First-principles data

Q: What does DD-r2SCANH give for YMgNaI₆ (space group P312, #149) (in the NaMgBiI₆ lattice)?
A: The theoretical band gap Eg is 4.9 eV.

Q: What does AM05 give for FeAl (space group R-3m) (remark: not the ground state)?
A: The magnetization M is 1.0 Bohr magnetons per atom.

Task: estimate the optB86b-vdW result for Nb₂SrLi₂O₇ (space group I4/mmm, #139).
Answer: theoretical band gap Eg 1.7 eV

Q: What does HSE06 give for Zn₅Ag (space group Cmmm, #65) (under uniaxial strain of -2.25% in the [010] direction, other dimensions fixed)?
A: The mean density of states in a window of roughly ±0.2 eV centred on EF is 0.272 states/eV per atom, the strain-induced change in total energy is 2.701 meV per atom and the uniaxial stress σ (positive in tension) is -2.780 GPa.

Q: What does LDA give for CdFeHf₂ (space group P4/mmm, #123)?
A: The formation energy per atom is -0.2 eV atom⁻¹.

Task: estimate the HSE06 result for Ag2CdGeS2Se2 (space group Fmm2).
Answer: theoretical band gap Eg 1.1 eV

Task: estimate the r²SCAN result for CdSr₂GeN (space group P2₁/m, #11) ((001) plane strained biaxially by -3%, remaining dimensions unchanged).
Answer: mean nearest-neighbour (NN) spacing 2.396 Å, min. Cd–1NN distance 2.146 Å and maximum distance from Cd to its first-shell neighbors 2.146 Å

Q: What does HISS give for CuZnS2O8 (space group C2/m) (+2.25% biaxial strain in the (001) plane)?
A: The largest local spin magnetic moment μ_spin is 0.847 Bohr magnetons.

Q: What does HSE06 give for a sheet of VOCl (+4.8% biaxial strain in its plane) (remark: doubtful: this k-mesh is coarse for a metal)?
A: The E_vac − E_CBM is 5.0 eV.

Task: estimate the r²SCAN result for Mg2SnO3 (space group P2/m).
Answer: formation energy per atom -2.0 eV atom⁻¹

Q: What does vdW-DF-cx give for vacancy-ordered double perovskite SnCs₂Cl₆ (remark: doubtful: it includes the strain energy of another functional's geometry)?
A: The formation energy per atom is -1.7 eV atom⁻¹.

Q: What does PBEsol give for Zr₂LaNaO₆ (space group R3, #146) (under uniaxial strain of -2.25% in the [1-100] direction, other dimensions fixed)?
A: The strain-induced change in total energy is 6.051 meV per atom and the uniaxial stress σ (positive in tension) is -6.083 GPa.

Task: estimate the TASK result for LaH2Br (space group R-3m).
Answer: hole effective mass (harmonic mean over directions) 0.584 m₀

Task: estimate the SevenNet-0 (machine-learned potential) result for NiW₅Nb₆ (space group Immm, #71).
Answer: average volume per atom 17 Å³ per atom

Task: estimate the PBEsol result for 1T-PdSe₂.
Answer: mean density of states in a window of roughly ±0.2 eV centred on EF 0.406 states/eV per atom and average vF 5.714 10⁵ m/s

Q: What does MACE-MPA-0 (machine-learned potential) give for Ti2NbVO8 (space group P2/m) (+0.5% biaxial strain in the (001) plane)?
A: The average volume per atom is 11 Å³ per atom.

Task: estimate the AFQMC result for BaKSb (space group F-43m, #216).
Answer: cohesive energy per atom 2.805 eV atom⁻¹

Task: estimate the PBEsol result for KO₃I (space group P2₁/m, #11).
Answer: average volume per atom 19 Å³ per atom
Experiment gives KO3I (P1) a volume of 17.76 Å³/atom (diffraction).

Q: What does MACE-MPA-0 (machine-learned potential) give for Al₂Ag₃Co₂ (space group C2/m, #12) (-1.6% (001) biaxial strain)?
A: The strain-induced change in total energy is 1.956 meV per atom and the ⟨σ∥⟩ (tension positive) is -1.325 GPa.

Q: What does PBEsol give for CoFe₄Mn₃ (space group P2/m, #10) (under 10 GPa pressure)?
A: The lattice parameter a is 2.363 Å, the lattice constant b is 3.907 Å, the length of lattice vector c is 8.972 Å, the ρ is 8.996 g/cm^3, the mean nearest-neighbour (NN) spacing is 2.353 Å and the min. Co–1NN distance is 2.363 Å.

Q: What does BEEF-vdW give for Mo₂Ta₃CN₄ (space group P3m1, #156)?
A: The mean density of states in a window of roughly ±0.2 eV centred on EF is 0.245 states/eV per atom.

Q: What does r2SCAN+rVV10 give for WPtS3Se (space group Pm)?
A: The average nearest-neighbor distance at the 6-coordinate W site is 2.445 Å.

Task: estimate the r²SCAN result for VTiGe₂ (space group Pmm2, #25).
Answer: formation energy per atom -0.3 eV atom⁻¹

Task: estimate the MACE-MPA-0 (machine-learned potential) result for Cd3ZnS2Te2 (space group Pm).
Answer: lowest zone-centre optic mode frequency (negative when imaginary) 34.61 cm^-1